First-principles data

Formula, Symmetry, Case, Method, Remark, Calculated band gap Eg [eV], lab value
Mg2InSbN4, Pmn21, -, evGW@r2SCAN, -, 2.44, -
In₃Ga₅C₆, "Pm, monoclinic", -, DFT-PBEsol, -, 0.00, -
defect chalcopyrite manganese gallium selenide, -, spins parallel, hybrid DFT (HSE06), -, 2.33, "MnGa2Se4 (defective chalcopyrite, I-4): band gap = 2.67 eV (single crystal, 0 K, temperature-dependent optical absorption)"
BiSb₃S₆, "C2/c, monoclinic", -, hybrid DFT (HSE06), -, 0.00, -
Gd₂Fe₂O₃Se₂, "I4/mmm, tetragonal", -, hybrid DFT (HSE06), doubtful, 1.02, -
MnFe6Al5, Cmmm, -2% biaxial strain in the (001) plane, PBEsol+DMFT, -, 0.00, -
Zr₅Zn₂Al, "I4/mmm, tetragonal", -, DFT (r2SCAN), -, 0.00, -
RhSnTe, "P2₁/c, monoclinic", at 1 GPa, hybrid DFT (HSE06), -, 0.56, -
caesium bismuthide, "P6₃/mmc, hexagonal", on the lattice of Fr3Bi, hybrid DFT (HSE06), -, 0.21, unstrained Cs3Bi (phase not stated): band gap = 0.5 eV
Y₃Co₂Pb₃, "C2/m, monoclinic", -, hybrid DFT (HSE06), -, 0.00, -
VW₇, "P4/mmm, tetragonal", -, vdW-DF-cx, -, 0.00, -
β-O, R-3m, -, HSE06+D3, "doubtful: the pseudopotential, basis or grid may have caused an error", 4.28, -
C₁₀H₈BrN₃O₂, "P2₁/m, monoclinic", +1% biaxial strain in the (001) plane, GW (G0W0 from r2SCAN), -, 4.96, -
Ta₂CoZn, "P4/mmm, tetragonal", -, hybrid DFT (HSE06), -, 0.00, -
C₁₃H₁₀N₄Se₅, "C2, monoclinic", -, HSE06+D3(BJ), -, 1.35, -
GeBi₆Te₁₀, "R-3m, rhombohedral", -3.6% biaxial strain in the (0001) plane, r2SCAN+D3(BJ), -, 0.71, -